Calculated properties

monoclinic CuNCO [P2<sub>1</sub>/m, monoclinic]
functional: mTASK
mean electron effective mass: 1.83 m_e

monoclinic InGa<sub>5</sub>P<sub>2</sub>As<sub>4</sub> [Pm, monoclinic], ε<sub>biax</sub> = +1.2% in the (001) plane
functional: HSE06 hybrid DFT
mean electron effective mass: 0.07 m_e

monoclinic ordered Ca<sub>2</sub>Sn<sub>0.5</sub>Ge<sub>0.5</sub>Se<sub>3</sub> [C2/m, monoclinic]
functional: DFT (PBEsol)
remark: doubtful
mean electron effective mass: 0.15 m_e

rhombohedral In<sub>2</sub>Al<sub>5</sub>Sb<sub>6</sub>As [R3m, rhombohedral]
functional: LAK
remark: doubtful: the gap is so narrow that the bands may be inverted
mean electron effective mass: 0.13 m_e

alpha-nickel molybdate, ε<sub>biax</sub> = +0.8% in the (001) plane
functional: HISS
mean electron effective mass: 3.62 m_e

monoclinic C<sub>7</sub>H<sub>8</sub>S [P2<sub>1</sub>, monoclinic], at 6 GPa
functional: rVV10
remark: doubtful
mean electron effective mass: 1.69 m_e

C3H5N3O8 [Cmc21], -0.5% biaxial strain in the (001) plane
functional: rVV10
remark: doubtful
mean electron effective mass: 6.50 m_e

cubic cesium auride [Pm-3m, cubic], at 8 GPa
functional: WC
remark: doubtful
mean electron effective mass: 0.07 m_e

triclinic C<sub>16</sub>H<sub>10</sub>ZnN<sub>4</sub>O<sub>2</sub> [P-1, triclinic]
functional: rVV10
remark: doubtful
mean electron effective mass: 5.00 m_e

orthorhombic lanthanum tantalate
functional: r2SCAN+rVV10
mean electron effective mass: 1.51 m_e

InGa2TeSe2, sheet
functional: DFT (PBEsol)
mean electron effective mass: 0.16 m_e

sphalerite-type cadmium selenide
functional: GLLB-SC
mean electron effective mass: 0.09 m_e
observed: CdSe (F-43m): electron mass 0.119 m_e (film, doped, 10.5 nm, 4.2 K, cyclotron resonance)

PbCd2SeTe2 [Cm]
functional: OFR2
mean electron effective mass: 0.35 m_e

orthorhombic Al<sub>5</sub>GaP<sub>5</sub>As [Pmm2, orthorhombic], sheared by +2.25% between the [001] and [010] axes
functional: r2SCAN meta-GGA
mean electron effective mass: 0.32 m_e

monoclinic MgCu<sub>2</sub>SiSSe<sub>3</sub> [Cm, monoclinic], ε<sub>biax</sub> = +0.8% in the (001) plane
functional: DFT (PBEsol)
mean electron effective mass: 0.14 m_e

monoclinic C<sub>7</sub>H<sub>4</sub>BrNSe [P2<sub>1</sub>, monoclinic]
functional: r2SCAN+D3(BJ)
mean electron effective mass: 2.08 m_e